Within GGA-PBEsol, Gd2CuS4 in I4/mmm is found to have a density of 6.108 g/cm³, a mean distance to the nearest neighbour of 2.460 Å, a lattice constant a of 4.334 Å, a lattice constant c of 14.65 Å and a mean distance from the Gd site to its 9 nearest neighbours of 2.997 Å. niobium(V) oxide in Cmcm was studied in PBE+D3(BJ), where its density equals 4.475 g/cm³, its mean distance to the nearest neighbour equals 1.873 Å, its lattice constant a equals 3.808 Å, its lattice constant b equals 9.938 Å, its lattice constant c equals 10.43 Å and its mean distance from the Nb site to its 5 nearest neighbours equals 1.968 Å. Measurements on Nb2O5 (phase not stated) find a density of 4.5 g/cm³. Ge2In2STe4 in R3m was studied in rev-vdW-DF2, where its density equals 6.031 g/cm³, its mean distance to the nearest neighbour equals 2.837 Å, its lattice constant a equals 4.165 Å, its lattice constant c equals 50.43 Å and its mean distance from the In site to its 6 nearest neighbours equals 3.010 Å. Within PBE+D3(BJ), CuSe3 in P4/mmm is found to have a density of 5.967 g/cm³, a mean distance to the nearest neighbour of 2.412 Å, a lattice constant a of 2.726 Å, a lattice constant c of 11.25 Å and a mean distance from the Cu site to its 6 nearest neighbours of 2.586 Å. Within GGA-PBE, PbSiGe2 in R3m is found to have a density of 5.797 g/cm³, a mean distance to the nearest neighbour of 2.513 Å, a lattice constant a of 4.225 Å, a lattice constant c of 21.15 Å and a mean distance from the Pb site to its 4 nearest neighbours of 2.715 Å. MnFeAu2 in Pmmm was studied in GGA-PBEsol, where its density equals 14.06 g/cm³, its mean distance to the nearest neighbour equals 2.694 Å, its lattice constant a equals 2.912 Å, its lattice constant b equals 3.488 Å, its lattice constant c equals 5.867 Å and its mean distance from the Au site to its 12 nearest neighbours equals 2.777 Å. In2AlN2As in Pm was studied in GGA-PBEsol, where its density equals 5.880 g/cm³, its mean distance to the nearest neighbour equals 2.130 Å, its lattice constant a equals 6.357 Å, its lattice constant b equals 3.543 Å, its lattice constant c equals 9.031 Å and its β of the conventional cell equals 93.37 °. Within GGA-PBE, iridium(IV) sulfide in P4_2/mnm is found to have a density of 7.925 g/cm³, a mean distance to the nearest neighbour of 2.344 Å, a lattice constant a of 5.373 Å, a lattice constant c of 3.721 Å and a mean distance from the S site to its 3 nearest neighbours of 2.356 Å. As measured, IrS2 (Pnma) has a density of 8.43 g/cm³ (300 K). barium selenate in F-43m was studied in GGA-PBEsol, where its density equals 4.327 g/cm³, its mean distance to the nearest neighbour equals 1.895 Å, its lattice constant a equals 7.549 Å and its mean distance from the Se site to its 4 nearest neighbours equals 1.649 Å. SrCdO2 in P4/mmm was studied in GGA-PBEsol, where its density equals 6.483 g/cm³, its mean distance to the nearest neighbour equals 2.445 Å, its lattice constant a equals 3.486 Å, its lattice constant c equals 4.890 Å and its mean distance from the Sr site to its 6 nearest neighbours equals 2.458 Å. Within GGA-PBEsol, MgCdS2 in I-42d is found to have a density of 3.532 g/cm³, a mean distance to the nearest neighbour of 2.464 Å, a lattice constant a of 5.728 Å, a lattice constant c of 11.51 Å and a mean distance from the S site to its 4 nearest neighbours of 2.485 Å. Within GGA-PBE, NbMoN2 in P-3m1 is found to have a density of 8.597 g/cm³, a mean distance to the nearest neighbour of 2.201 Å, a lattice constant a of 5.792 Å, a lattice constant c of 5.767 Å and a mean distance from the Nb site to its 6 nearest neighbours of 2.213 Å. Within GGA-PBE, Hf2TiSnO8 in P-42m is found to have a density of 8.205 g/cm³, a mean distance to the nearest neighbour of 1.984 Å, a lattice constant a of 5.140 Å, a lattice constant c of 4.991 Å and a mean distance from the Sn site to its 8 nearest neighbours of 2.264 Å. Al3N2As in P3m1 was studied in GGA-PBE, where its density equals 3.662 g/cm³, its mean distance to the nearest neighbour equals 1.998 Å, its lattice constant a equals 3.311 Å, its lattice constant c equals 8.779 Å and its mean distance from the Al site to its first shell of neighbours equals 1.967 Å. Ga5P2As3 in R3m was studied in GGA-PBEsol, where its density equals 4.883 g/cm³, its mean distance to the nearest neighbour equals 2.391 Å, its lattice constant a equals 3.939 Å, its lattice constant c equals 48.24 Å and its mean distance from the Ga site to its 4 nearest neighbours equals 2.412 Å. melilite-type strontium magnesium disilicate was studied in r²SCAN, where its density equals 3.676 g/cm³, its mean distance to the nearest neighbour equals 1.806 Å, its lattice constant a equals 8.016 Å, its lattice constant c equals 5.169 Å and its mean distance from the Si site to its 4 nearest neighbours equals 1.633 Å. Experimentally, Sr2MgSi2O7 (P-421m) has a = 8.01, c = 5.164 Å (powder X-ray diffraction).